Task: estimate the DFT-PBE result for TiNbNi$_4$Al$_2$ (P4/mmm) (fixed TiNbRu$_4$Al$_2$ cell).
Answer: average nearest-neighbour interatomic distance 2.655 angstrom and ⟨d$_{NN}$⟩ (Ni site, 8-fold coordination) 2.658 angstrom

Task: estimate the DFT-PBEsol result for TaMo2 (I4/mmm).
Answer: electronic density of states near the Fermi level (within about 0.2 eV) 0.421 states/eV per atom and mean carrier speed at the Fermi energy 7.971 10⁵ m/s

Q: What does DFT-PBEsol give for Zn$_3$Mn (Pm$\bar{3}$m) (fixed Ni$_3$Mn cell)?
A: The calculated E$_{gap}$ is 0.0 eV.

Q: What does DFT-HSE06 give for Li3OCl (Pm-3m) (+0.75% biaxial strain in the (111) plane)?
A: The calculated lowest direct band-gap energy E$_{dir}$ is 6.432 eV.

Task: estimate the PBE+U result for EuPt2S2Se (P41212).
Answer: total magnetic moment per atom 1.2 μB per atom

Q: What does MS2 give for L12 Fe$_3$Pt?
A: The total magnetic moment per atom is 2.2 μB per atom.
Measurements on it find a saturation moment per atom of 2.15 μB.

Q: What does DFT-PBEsol give for Si5CGe4 (R3m) (+1% biaxial strain in the (0001) plane)?
A: The out-of-plane strain ε$_⊥$ for the (0001) orientation is -0.391 %.

Task: estimate the DFT-PBEsol result for CoNi$_4$Si$_{10}$ (Immm).
Answer: lattice parameter a 3.800 angstrom, unit cell dimension b 5.340 angstrom, lattice parameter c 19.00 angstrom, theoretical density 4.951 g/cc, average nearest-neighbour interatomic distance 2.306 angstrom and shortest center-to-vertex distance in the Ni coordination polyhedron 2.308 angstrom

Task: estimate the PBE0@PBE result for lead(II) iodide (P4$_2$/mnm).
Answer: calculated E$_{gap}$ 3.2 eV
When PbI2 (P-3m1) is measured, the band gap is 2.32 eV (298 K, direct).

Task: estimate the DFT-PBEsol result for LuIn$_2$Al (P4/mmm).
Answer: ΔH$_f$ -0.4 eV atom⁻¹

Q: What does DFT-PBEsol give for Zr$_2$TiPdSi$_4$ (Pm) (-2.4% equibiaxial strain in (001))?
A: The electronic density of states near the Fermi level (within about 0.2 eV) is 0.542 states/eV per atom.

Q: What does rev-vdW-DF2 give for NaCl-type copper(II) oxide?
A: The volume per atom is 9 Å³ per atom.
Experimentally, CuO (C2/c) has a volume of 10.13 Å³/atom (diffraction).

Task: estimate the PBE+U result for RbLiMnO$_3$ (Cmcm).
Answer: lattice parameter a 5.620 angstrom, unit cell dimension b 10.22 angstrom and lattice parameter c 5.485 angstrom

Q: What does rev-vdW-DF2 give for CrTaS$_4$ (P$\bar{6}$m2) (P = 0.5 GPa)?
A: The lattice parameter a is 3.187 angstrom, the lattice parameter c is 11.95 angstrom, the theoretical density is 5.707 g/cc, the average nearest-neighbour interatomic distance is 2.387 angstrom, the shortest center-to-vertex distance in the Cr coordination polyhedron is 2.328 angstrom and the maximum first-shell Cr–neighbour separation r$_{max}$ is 2.328 angstrom.

Q: What does HSE06@PBE give for BaPbO$_2$ (P4/mmm)?
A: The calculated lowest direct band-gap energy E$_{dir}$ is 1.407 eV.

Q: What does DFT-PBE give for Na$_2$LiF$_3$ (P$\bar{3}$m1)?
A: The calculated lowest direct band-gap energy E$_{dir}$ is 6.586 eV.

Task: estimate the DFT-PBE result for Pb$_2$HfSnO$_6$ (Fm$\bar{3}$m).
Answer: theoretical density 9.439 g/cc, average nearest-neighbour interatomic distance 2.240 angstrom, lattice parameter a 8.283 angstrom and ⟨d$_{NN}$⟩ (Pb site, 12-fold coordination) 2.929 angstrom

Task: estimate the DFT (LDA) result for Ge$_5$Si$_3$ (P3m1) (uniaxial strain ε = -0.8% along [1$\bar{1}$00]).
Answer: calculated E$_{gap}$ 0.2 eV

Q: What does LAK give for ZrV$_2$HfSi$_4$ (Pmm2) (P = 4 GPa)?
A: The electronic density of states near the Fermi level (within about 0.2 eV) is 0.394 states/eV per atom.

Q: What does DFT-PBE give for CuZnNI (R3m)?
A: The electronic density of states near the Fermi level (within about 0.2 eV) is 0.828 states/eV per atom and the mean carrier speed at the Fermi energy is 2.710 10⁵ m/s.

Task: estimate the SevenNet-0 (machine-learned potential) result for NaCo5O3F5 (No. 8) (+1.5% axial strain in the [010] direction) (remark: not the ground state).
Answer: volume per atom 12 Å³ per atom

Task: estimate the SevenNet-0 (machine-learned potential) result for Na$_2$SeO (P31m).
Answer: second-order elastic constant C$_{11}$ 28.33 GPa, second-order elastic constant C$_{12}$ 20.35 GPa, second-order elastic constant C$_{13}$ 15.14 GPa, second-order elastic constant C$_{33}$ 65.49 GPa and second-order elastic constant C$_{44}$ 0.34 GPa

Task: estimate the PBEsol0 result for ScInO$_3$ (R3c).
Answer: calculated E$_{gap}$ 5.1 eV

Task: estimate the DFT-r2SCAN result for SiGeO4 (F-43m) (remark: doubtful).
Answer: m$_h$* (harmonic average over directions) 1.721 m₀

Task: estimate the DFT (LDA) result for Si$_5$C$_4$Ge (P3m1) (remark: doubtful: it includes the strain energy of another functional's geometry).
Answer: ΔH$_f$ 0.0 eV atom⁻¹

Q: What does revTPSS give for strontium selenate (F$\bar{4}$3m)?
A: The calculated E$_{gap}$ is 3.4 eV.

Q: What does DFT-r2SCAN give for Sr$_2$ZrRuO$_6$ (I4/m)?
A: The electronic density of states near the Fermi level (within about 0.2 eV) is 0.273 states/eV per atom, the spin polarisation near the Fermi level is -100 % and the highest spin moment of any atom is 1.466 μ_B.

Q: What does DFT-PBEsol give for TaNb$_3$P$_4$ (C2)?
A: The lattice parameter a is 4.692 angstrom, the unit cell dimension b is 11.28 angstrom, the lattice parameter c is 4.692 angstrom, the theoretical density is 7.807 g/cc, the average nearest-neighbour interatomic distance is 2.514 angstrom and the conventional unit-cell parameter β is 90.09 °.

Q: What does SCAN give for La$_3$TiO$_6$ (P$\bar{6}$2m)?
A: The total magnetic moment per atom is 0.1 μB per atom.

Task: estimate the LDA+U result for ScBi$_2$FeO$_6$ (R3) (+2.25% biaxial strain in (0001), no Poisson relaxation) (remark: not the ground state).
Answer: highest spin moment of any atom 4.208 μ_B

Q: What does PET-OMat-S (machine-learned potential) give for Cd$_2$AsCl (P3m1) (-1% equibiaxial strain in (0001))?
A: The volume per atom is 31 Å³ per atom.

Q: What does MACE-MPA-0 (machine-learned potential) give for TaSiC$_2$ (Pm) (+2% equibiaxial strain in (001))?
A: The volume per atom is 13 Å³ per atom.